Calculated properties

Crystal & Space group & System & Theory & Remark & Result & experiment \\
\hline
BiSbI6 & R3 & sheet, 1 layer & HSE06@PBE & - & computed E$_g$ 2.92 eV & - \\
HfTiCu$_2$Ge$_2$ & I4mm, tetragonal & - & PET-OMat-S (machine-learned potential) & - & formation energy per atom -0.44 eV per atom & - \\
Co$_2$Ni$_2$AlIn$_3$ & I4mm, tetragonal & - & r2SCAN & - & near-Fermi-level density of states (DOS, window half-width ≈ 0.4 eV) 0.426 states/eV per atom; near-E$_F$ spin polarization -11.71 %; largest atomic spin magnetic moment 1.077 μB & - \\
Mg2AsCl & P3m1 & under -1.2% of biaxial strain in the (0001) plane (on the ordered crystal's own axes) & PBEsol & - & a 3.984 angstrom; lattice parameter c 6.533 angstrom & - \\
InBN$_2$ & P$\bar{4}$m2, tetragonal & - & PET-MAD-S 1.6 (machine-learned potential) & - & volume per atom 9.9 Å3/atom & - \\
CdPdO2 & Pmna & - & PBE & doubtful & one-third of the trace of the high-frequency dielectric tensor 8.960; orientationally averaged refractive index in the long-wavelength limit 2.993 & - \\
Ti3Cr2N5 & C2/m & - & PBEsol & - & formation energy per atom -1.37 eV per atom & - \\
Y$_2$Ga$_2$AlInN$_6$ & P1, triclinic & - & RPBE & doubtful: it includes the strain energy of another functional's geometry & formation energy per atom -0.70 eV per atom & - \\
Ba2InBi & Amm2 & - & PBE & - & bulk elastic modulus 25 GPa & - \\
InGa3O6 & R3 & - & PBE & - & second-order elastic constant C$_{44}$ 62.13 GPa; Poisson's ratio (Voigt–Reuss–Hill average) 0.318; speed of sound (longitudinal, polycrystalline) 6.566 km s⁻¹; aggregate shear-wave velocity V$_S$ 3.396 km s⁻¹; elastic Debye temperature θ$_D$ 512.1 K & - \\
NbWSi4 & C2/m & (100) surface, 16.1 Å film & rSCAN & doubtful: it includes the strain energy of another functional's geometry & surface energy σ 2.10 J/m^2 & - \\
ZnSe & - & slab cut parallel to the (110) plane, about 12 Å thick & PBEsol & - & EA 3.96 eV & - \\
Mo$_3$SSe$_5$ & Cm, monoclinic & - & GLLB-SC & - & hole effective mass m$_h$* harmonically averaged over directions 0.952 m_0 & - \\
(11$\bar{2}$0)-oriented MgZnO$_2$ surface & R$\bar{3}$m, rhombohedral & 9.0 Å film & PBEsol+U & doubtful: it includes the strain energy of another functional's geometry & surface energy σ 1.98 J/m^2 & - \\
ZrSnS$_4$ & P2/m, monoclinic & - & PBE+D3(BJ) & - & a 5.713 angstrom; b-axis lattice constant 3.639 angstrom; lattice parameter c 6.400 angstrom; ρ 4.223 g cm⁻³; mean nearest-neighbour distance 2.555 angstrom; lattice angle β of the conventional cell 91.98 deg & - \\
WSSe & P$\bar{3}$m1, trigonal & - & PET-OMat-S+D3(BJ) (machine-learned potential) & - & volume per atom 18.8 Å3/atom & - \\
WS$_2$ & - & two-dimensional (2D) nanosheet, under +1.2% of biaxial strain in its plane & PBEsol & - & ionization energy 5.77 eV & - \\
In2AlP2As & P3m1 & (11-20) surface, 8.3 Å film & PBE0@PBE & - & ionization energy 6.08 eV & - \\
Mo$_2$S$_2$SeTe & Pm, monoclinic & two-dimensional (2D) nanosheet, 1 layer & PBE+D3(BJ) & - & cleaving energy 0.63 J/m^2 & - \\
Ga$_7$Te$_{10}$ & R32, rhombohedral & neutral Ga monovacancy (site 1 of 3), 34-atom cell, Te-rich & optB88-vdW & doubtful: it includes the strain energy of another functional's geometry & defect formation enthalpy ΔH$_f$ 1.34 eV & - \\
Mg$_3$S$_2$Se & P$\bar{3}$m1, trigonal & substitutional Te impurity at the Se site, 1 in 4 & WC & doubtful: it includes the strain energy of another functional's geometry & substitution energy 1.47 eV & - \\
GeO & P4/nmm, tetragonal & two-dimensional (2D) nanosheet, 1 layer & rev-vdW-DF2 & - & EA 3.53 eV & - \\
Ag$_2$GeS$_3$ & Cm, monoclinic & neutral S monovacancy (next to 1 Ge), 36-atom cell & PBEsol & - & computed width of the largest electronic gap close to E$_F$ 0.850 eV; computed energy gap between occupied and unoccupied states 0.850 eV & undoped Ag2GeS3 (Cmc21): band gap = 1.98 eV (optical absorption edge) \\
Si$_2$GeO$_6$ & C2, monoclinic & neutral O monovacancy (site 2 of 3), 36-atom cell & PBE & - & average outward displacement of the defect's nearest neighbors -0.277 angstrom; maximum displacement of a host atom from its unrelaxed position 0.581 angstrom & - \\
β-Ga2O3 & C2/m & (100) surface, 18.2 Å film & LDA & - & EA 5.51 eV & electron affinity = 4 eV (single crystal, (100) face, photoemission spectroscopy) \\
Fe3Ni2 & R-3m & (0001) surface, 4.0 Å film & vdW-DF2 & - & magnetic moment 1.95 Bohr magnetons per atom & - \\
(010)-oriented Li$_2$LuBiS$_4$ surface & C2/m, monoclinic & 7.7 Å film & PBEsol & - & ionization energy 5.42 eV & - \\
Ge$_3$Si$_2$C & P3m1, trigonal & neutral Si antisite on the C site, 24-atom cell & LDA & - & near-Fermi-level density of states (DOS, window half-width ≈ 0.4 eV) 0.120 states/eV per atom & - \\
InGa2PAs2 & Imm2 & neutral As-on-P antisite, 30-atom cell, from the pure elements & LDA & doubtful: it includes the strain energy of another functional's geometry & defect formation enthalpy ΔH$_f$ 0.04 eV & - \\
NiFe & - & slab cut parallel to the (110) plane, about 9 Å thick ({100} on the underlying cubic axes), with Ru for the outermost Fe & PBE & - & near-E$_F$ spin polarization -3.06 %; largest atomic spin magnetic moment 2.598 μB & - \\
(110)-oriented cubic double perovskite Ba$_2$YTaO$_6$ surface & - & 8.9 Å film & PBE & doubtful: it includes the strain energy of another functional's geometry & surface energy σ 1.36 J/m^2 & - \\
ZrTiSi$_2$ & Pmn2$_1$, orthorhombic & - & PBEsol & doubtful: it includes the strain energy of another functional's geometry & formation energy per atom -0.92 eV per atom & - \\